Computed values

Sr2ZrTiO6 [Pmm2] / r²SCAN (remark: doubtful) / formation energy from the elements -3.53 eV/atom
MgCoO2 [R-3m] / LDA (remark: doubtful: it includes the strain energy of another functional's geometry) / formation energy from the elements -1.93 eV/atom
In4AlSbPAs5 [Cm] / GGA-PBEsol / formation energy from the elements -0.10 eV/atom
ZrNb2MoN4 [P2/m] / MACE-MPA-0 (machine-learned potential) / formation energy from the elements -0.89 eV/atom
TlGaSb2 [P4/mmm] / GGA-PBE (remark: doubtful: it includes the strain energy of another functional's geometry) / formation energy from the elements 0.12 eV/atom
Ge2SeTe [P3m1] / GGA-PBEsol / formation energy from the elements -0.17 eV/atom
Ba2ZrTiO6 [P4/mmm] / WC (remark: doubtful: it includes the strain energy of another functional's geometry) / formation energy from the elements -3.51 eV/atom
Co2NiMn [I4/mmm] / SevenNet-0 (machine-learned potential) (remark: doubtful: it relaxed to a cell whose proportions differ from the given one's by over 8%) / formation energy from the elements 0.01 eV/atom
Co2NiSn2S2 [C2/m] / GGA-PBE / formation energy from the elements -0.31 eV/atom
Ni2CuSn [Fm-3m] / SevenNet-l3i5 (machine-learned potential) / formation energy from the elements -0.16 eV/atom
orthorhombic iridium monosilicide / GGA-PBE (remark: doubtful: it includes the strain energy of another functional's geometry) / formation energy from the elements -0.65 eV/atom [expt.: formation enthalpy = -133.89 kJ/mol, or -0.69383 eV/atom]
ZrTiGe2 [Pmn21] / PW91 (remark: doubtful: it includes the strain energy of another functional's geometry) / formation energy from the elements -0.68 eV/atom
WPtGe [P-62m] / rSCAN / formation energy from the elements 0.13 eV/atom
AuCu3Sn4 [P2/m] / GGA-PBEsol / formation energy from the elements -0.11 eV/atom
Ni3Cu [Cmmm] / SevenNet-0 (machine-learned potential) / formation energy from the elements 0.07 eV/atom
InGaSSe [P-6m2] / PET-OMAD-S+D3(BJ) (machine-learned potential) / formation energy from the elements -0.55 eV/atom
Zn3GeO4 [R3m] / LDA / formation energy from the elements -1.44 eV/atom
InNi3 [I4/mmm] / GGA-PBE (remark: doubtful: it includes the strain energy of another functional's geometry) / formation energy from the elements -0.04 eV/atom [expt.: InNi3 (P63/mmc): formation enthalpy = -46.93 kJ/mol (298.15 K, experimental value quoted from Schmid)]
Ga3AlPBi3 [Cm] / r²SCAN (remark: doubtful: it includes the strain energy of another functional's geometry) / formation energy from the elements -0.07 eV/atom
Cd5Se2Te3 [Cm] / PW91 (remark: doubtful: it includes the strain energy of another functional's geometry) / formation energy from the elements -0.52 eV/atom
HfSSe [P-3m1], P-3m1 configuration, 12% heteroatomic pairs / LDA (remark: doubtful: it includes the strain energy of another functional's geometry) / formation energy from the elements -1.52 eV/atom
CoAlCu2 [P4mm] / SCAN (remark: doubtful: it includes the strain energy of another functional's geometry) / formation energy from the elements -0.18 eV/atom
HfSiO4 (hafnium orthosilicate) [Cmmm] / r²SCAN / formation energy from the elements -3.23 eV/atom [expt.: HfSiO4 (I41/amd): formation enthalpy = -2050 kJ/mol, or -3.542 eV/atom (powder, 298 K, drop solution calorimetry)]
NaNi2SbO4 [P4/nmm] / PBE+U / formation energy from the elements -1.40 eV/atom
Rb2Cr4O7 [Cm] / PBE+U / formation energy from the elements -2.04 eV/atom
InB4Sb5 [Cm] / SCAN (remark: doubtful: it includes the strain energy of another functional's geometry) / formation energy from the elements 0.42 eV/atom
Fe2Ni [C2/m] / MACE-MPA-0 (machine-learned potential) / formation energy from the elements 0.02 eV/atom
Au2Se3 (gold(III) selenide) [Fdd2] / WC (remark: doubtful: it includes the strain energy of another functional's geometry) / formation energy from the elements 0.03 eV/atom
Al4Hf3C6 [R-3m] / PET-OMAD-S (machine-learned potential) / formation energy from the elements -0.51 eV/atom
In2Ga3NAs4 [R3m] / GGA-PBE / formation energy from the elements -0.08 eV/atom
Dy4Ni3Bi8 [P-4m2] / GGA-PBE / formation energy from the elements -0.48 eV/atom
HfGeSi2O8 [I-4m2] / GGA-PBE (remark: doubtful: it includes the strain energy of another functional's geometry) / formation energy from the elements -2.42 eV/atom